Simulation summary

With r2SCAN, we obtain for kotoite-type Cd3(BO3)2 (absolute temperature 300 K) a frequency below which heat is carried (50%) of 46 cm-1 and a frequency below which heat is carried (90%) of 148 cm-1.
Calculations on CaAl4Te7 [Pmn21] with r2SCAN+rVV10 yield a mean phonon frequency (Ca) of 127 cm-1, a mean phonon frequency (Al) of 282 cm-1 and a mean phonon frequency (Te) of 98 cm-1.
Calculations on electron carriers in NaSr3TaO6 [R-3c] with r2SCAN + spin-orbit coupling yield a highest power factor over relaxation time (300 K) of 16 ×10¹⁰ W/(m K² s), a highest power factor over relaxation time (600 K) of 24 ×10¹⁰ W/(m K² s) and a highest power factor over relaxation time (900 K) of 25 ×10¹⁰ W/(m K² s).
Calculations on GeSi2As3 [C2/m] with HSE06 + spin-orbit coupling yield a undoped carriers of each sign (600 K) of 5.3e+14 per cm³ and a undoped carriers of each sign (900 K) of 5.2e+16 per cm³.
Calculations on LaY3Sc4O12 [Pm] with r2SCAN (remark: signs depend on the cell's orientation) yield a piezoelectric strain coefficient (d11) of -1.2 pC/N, a piezoelectric strain coefficient (d12) of 0.0 pC/N, a piezoelectric strain coefficient (d13) of 0.7 pC/N, a piezoelectric strain coefficient (d15) of 2.4 pC/N, a piezoelectric strain coefficient (d24) of 2.4 pC/N and a piezoelectric strain coefficient (d26) of -3.5 pC/N.
With r2SCAN, we obtain for FeAsP [Pmn21] a mean phonon frequency (Fe) of 289 cm-1, a mean phonon frequency (As) of 212 cm-1 and a mean phonon frequency (P) of 343 cm-1.
Calculations on Sr(N3)2 [Fddd] with r2SCAN yield a rms displacement along one axis at 0 K (Sr) of 0.043 Å and a rms displacement along one axis at 0 K (N) of 0.071 Å.
Calculations on holes in α-CaAlF5 [C2/c] with HSE06 + spin-orbit coupling (remark: The holes are so heavy that they may hop rather than move in bands, which the calculation assumes) yield a highest power factor over relaxation time (300 K) of 9.7 ×10¹⁰ W/(m K² s), a highest power factor over relaxation time (600 K) of 12 ×10¹⁰ W/(m K² s) and a highest power factor over relaxation time (900 K) of 13 ×10¹⁰ W/(m K² s).
With r2SCAN, we obtain for DyCo2B2 [I4/mmm] a rms displacement along one axis at 298 K (Dy) of 0.066 Å, a rms displacement along one axis at 298 K (Co) of 0.055 Å and a rms displacement along one axis at 298 K (B) of 0.072 Å.
Calculations on SiTe [Cmc21] with HSE06 + spin-orbit coupling yield a undoped conductivity over relaxation time (a, 600 K) of 0.00083 ×10¹⁸ per Ω m s, a undoped conductivity over relaxation time (a, 900 K) of 0.029 ×10¹⁸ per Ω m s, a undoped conductivity over relaxation time (b, 600 K) of 0.00096 ×10¹⁸ per Ω m s, a undoped conductivity over relaxation time (b, 900 K) of 0.031 ×10¹⁸ per Ω m s, a undoped conductivity over relaxation time (c, 600 K) of 0.0026 ×10¹⁸ per Ω m s and a undoped conductivity over relaxation time (c, 900 K) of 0.094 ×10¹⁸ per Ω m s.
With r2SCAN, we obtain for Hf2N2S [P63/mmc] a mean phonon frequency (Hf) of 154 cm-1, a mean phonon frequency (N) of 564 cm-1 and a mean phonon frequency (S) of 259 cm-1.
Calculations on Hg4OF6 [P63mc] with r2SCAN yield an electron Frohlich coupling of 1.65, an electron polaron binding of 57 meV, an electron polaron mass of 0.31 m_e, a hole Frohlich coupling of 5.87 and a mean longitudinal polar phonon of 34 meV.
Calculations on ZrSnF6 [Fm-3m] with r2SCAN (remark: has imaginary modes) yield a most imaginary phonon frequency of -84 cm-1 and a highest phonon frequency of 605 cm-1.
With r2SCAN+rVV10, we obtain for Ga2S3 [Cm] (remark: without LO-TO splitting) a highest zone-center phonon frequency of 430 cm-1. In experiments on Ga2S3 (Cc), the highest zone-centre phonon is 411 cm⁻¹ (powder, infrared spectroscopy).
Calculations on holes in Ag2HgGeTe2S2 [C2] with HSE06 + spin-orbit coupling yield a highest power factor over relaxation time (with a coefficient of at least 100 microvolt per K, 300 K) of 9.2 ×10¹⁰ W/(m K² s).
Calculations on LiNbO3-type MgTiO3 [R3c] with r2SCAN yield a thermal expansion at 300 K (a) of 7.9 ppm/K, a thermal expansion at 300 K (b) of 7.9 ppm/K and a thermal expansion at 300 K (c) of 7.7 ppm/K. Measurements on MgTiO3 (R-3) find a linear thermal expansion coefficient of 7.9 10⁻⁶/K (powder, in the basal plane, 298 to 473 K, high-temperature XRD). Measurements on MgTiO3 (geikielite, R-3) find a linear thermal expansion coefficient of 12 10⁻⁶/K (along c, 298 K, 25 C value of fit over 23-1212 C, neutron diffraction).
Calculations on NbPd8 [I4/mmm] with r2SCAN yield a superconducting temperature at other mu star (0.10) of 0.00 K and a superconducting temperature at other mu star (0.16) of 0.00 K.
Calculations on Ir3Si2 [P-3m1] with r2SCAN yield a vibrational free energy (50 K) of 42 meV/atom, a vibrational free energy (100 K) of 39 meV/atom, a vibrational free energy (200 K) of 24 meV/atom, a vibrational free energy (298 K) of -1 meV/atom, a vibrational free energy (600 K) of -117 meV/atom and a vibrational free energy (1000 K) of -330 meV/atom.
Calculations on MnSO4 [Pmn21] with r2SCAN+U yield a rms displacement at 298 K (O, a) of 0.107 Å, a rms displacement at 298 K (O, b) of 0.105 Å and a rms displacement at 298 K (O, c) of 0.109 Å.
With r2SCAN + spin-orbit coupling, we obtain for As2S3 [C2/m] (remark: The undoped crystal's own electrons and holes change the coefficient by 10 μV/K or more up to 10¹⁹ per cm³ at 900 K, and the second set's often at heavier doping and lower temperature too. Those values hang on the gap, and on giving electrons and holes the same relaxation time. r2SCAN usually makes a gap too narrow. HSE06 gives these bands a gap of 1.42 eV) a undoped conductivity over relaxation time (best conducting, 600 K) of 0.0033 ×10¹⁸ per Ω m s, a undoped conductivity over relaxation time (best conducting, 900 K) of 0.14 ×10¹⁸ per Ω m s, a undoped conductivity over relaxation time (second, 600 K) of 0.00050 ×10¹⁸ per Ω m s, a undoped conductivity over relaxation time (second, 900 K) of 0.020 ×10¹⁸ per Ω m s, a undoped conductivity over relaxation time (third, 600 K) of 0.00033 ×10¹⁸ per Ω m s and a undoped conductivity over relaxation time (third, 900 K) of 0.012 ×10¹⁸ per Ω m s.
Calculations on La2NSeF [C2/m] (absolute temperature 300 K) with r2SCAN yield a median speed (heat carriers along the best direction) of 1.6 km/s and a median lifetime (heat carriers along the best direction) of 7.7 ps.
Calculations on CuAu-I-type MnPt (absolute temperature 600 K) with r2SCAN (remark: metallic, and in good metals electrons carry most of the heat; by PBEsol, their part is 67 W/(m K) at 300 K; the lattice part leaves out scattering by electrons, so may be too high) yield a lattice thermal conductivity (a) of 5.2 W/(m K), a lattice thermal conductivity (b) of 5.2 W/(m K) and a lattice thermal conductivity (c) of 4.9 W/(m K).
Calculations on La2ZnRhO6 [P21/c] with HSE06 yield an electronic permittivity of 5.68, a refractive index of 2.38, a birefringence of 0.080, a reflectance below the gap of 0.167 and an electronic polarisability of 18.1 Å³ per formula unit.
With HSE06 + spin-orbit coupling, we obtain for holes in Sc2(CO3)3 [I213] (remark: The holes are so heavy that they may hop rather than move in bands, which the calculation assumes) a Seebeck coefficient at 600 K (doping 1e+18 per cm³) of 874 μV/K, a Seebeck coefficient at 600 K (doping 1e+19 per cm³) of 675 μV/K, a Seebeck coefficient at 600 K (doping 1e+20 per cm³) of 477 μV/K and a Seebeck coefficient at 600 K (doping 1e+21 per cm³) of 278 μV/K.